Simulation summary

PBE0@PBE predicts that an Al<sub>2</sub>Si<sub>2</sub>O<sub>7</sub>(001) slab (C2/c, No. 15) (film thickness 13.2 Å) has a calculated smallest direct gap of 7.187 eV. In the lab, bulk InGaP2 (alloy, F-43m) shows a band gap of 1.9 eV (295 K). HSEsol gives an InGaP<sub>2</sub>(100) slab (Pmn2<sub>1</sub>, No. 31) (film thickness 4.0 Å) a calculated smallest direct gap of 2.677 eV. In the lab, ZrO2 (tetragonal, P42/nmc) shows a smallest direct gap of 5.87 eV (film, nanostructure, 5 nm layers in Al2O3 nanolaminate, Al2O3 absorption subtracted, optical transmission and reflection). HSE gives the (101) surface of ZrO2 (P42/nmc) (8.8 Å film) a calculated smallest direct gap of 5.439 eV. rev-vdW-DF2 gives a Pb<sub>3</sub>Se<sub>2</sub>Te(010) slab (C2/c, No. 15) (film thickness 19.8 Å) a calculated smallest direct gap of 0.393 eV.